{"compound": "SbInSeTe2", "system": "neutral Te vacancy (VTe) (next to 3 Sb) in a sheet, supercell of 35 atoms", "method": "LDA", "remark": "doubtful", "ionization energy [eV]": 4.83}
{"compound": "Li3As", "space_group": "Pm-3m", "system": "(111) surface, 4.5 Å film", "method": "RPBE", "ionization energy [eV]": 4.02}
{"compound": "monoclinic In2Ge2O7 (110)", "system": "t_film = 10.5 Å", "method": "PBE0@PBE", "ionization energy [eV]": 9.20}
{"compound": "BN", "space_group": "P-6m2", "system": "sheet, 1 layer", "method": "HSE03", "ionization energy [eV]": 6.48}
{"compound": "Zr3HfSe8", "system": "two-dimensional structure", "method": "PBEsol", "ionization energy [eV]": 5.83}
{"compound": "Cs2SnI6", "space_group": "Fm-3m", "system": "(111) surface, 6.7 Å film", "experimental value": "Cs2SnI6 (Fm-3m): ionisation energy = 5.94 eV (powder, 300 K, UPS)", "method": "PBE", "ionization energy [eV]": 5.69}
{"compound": "Ga3Al2Sb5 (11-20)", "space_group": "R3m, No. 160", "system": "t_film = 4.4 Å", "method": "PBE", "ionization energy [eV]": 4.94}
{"compound": "SnSi3 (11-20)", "space_group": "P3m1, No. 156", "system": "10.0 Å layer with hydrogen surface passivation", "method": "LDA", "ionization energy [eV]": 4.68}
{"compound": "MgSb2O6 (100)", "space_group": "P42/mnm, No. 136", "system": "t_film = 9.4 Å", "method": "PBE", "ionization energy [eV]": 8.16}
{"compound": "WMoS2Te2", "system": "two-dimensional structure", "method": "PBEsol", "remark": "doubtful", "ionization energy [eV]": 5.79}
{"compound": "SiGe (001)", "space_group": "C2/m, No. 12", "system": "20.1 Å layer with hydrogen surface passivation", "method": "PBE", "ionization energy [eV]": 4.59}
{"compound": "zinc-blende CdTe (110)", "system": "t_film = 4.7 Å", "experimental value": "ionisation energy = 5.78 eV ((110) face)", "method": "HSE06@PBE", "ionization energy [eV]": 5.84}
{"compound": "GeSi2C2Sn (11-20)", "space_group": "P3m1, No. 156", "system": "t_film = 7.1 Å", "method": "PBE+D3(BJ)", "ionization energy [eV]": 4.33}
{"compound": "TaSiC2 (11-20)", "space_group": "P3m1, No. 156", "system": "t_film = 8.0 Å", "method": "r2SCAN", "ionization energy [eV]": 4.23}
{"compound": "Mo4Se7S", "space_group": "R3m, No. 160", "system": "two-dimensional structure, 2 monolayers", "method": "rev-vdW-DF2", "remark": "doubtful", "ionization energy [eV]": 5.23}
{"compound": "In4GaP4As (010)", "space_group": "Cm, No. 8", "system": "t_film = 6.2 Å", "method": "PBE+D3(BJ)", "ionization energy [eV]": 5.06}
{"compound": "CdHgTe2 (11-20)", "space_group": "P3m1, No. 156", "system": "t_film = 9.2 Å", "method": "PBEsol", "ionization energy [eV]": 5.21}
{"compound": "InBAs2 (11-20)", "space_group": "P3m1, No. 156", "system": "t_film = 3.8 Å", "method": "PBEsol", "ionization energy [eV]": 5.21}
{"compound": "CdHg2Zn2Te5 (010)", "space_group": "Imm2, No. 44", "system": "t_film = 6.7 Å", "method": "PBEsol", "ionization energy [eV]": 4.96}
{"compound": "YSc4N5 (100)", "space_group": "C2/m, No. 12", "system": "t_film = 9.3 Å", "method": "PBEsol", "ionization energy [eV]": 3.81}
{"compound": "Sn2SSe", "space_group": "Pmc21, No. 26", "system": "two-dimensional structure, 2 monolayers", "method": "HSE06@PBE", "remark": "doubtful", "ionization energy [eV]": 4.61}
{"compound": "rutile GeO2 (100)", "system": "t_film = 11.2 Å", "method": "PBEsol+D3(BJ)", "ionization energy [eV]": 8.28}
{"compound": "In6AsP2Sb3", "space_group": "P31m", "system": "(10-10) surface, 20.1 Å film", "method": "r²SCAN+D4", "ionization energy [eV]": 4.70}
{"compound": "GeSb2SeTe3", "space_group": "R3m, No. 160", "system": "two-dimensional structure, 1L", "method": "PBE", "remark": "doubtful", "ionization energy [eV]": 5.01}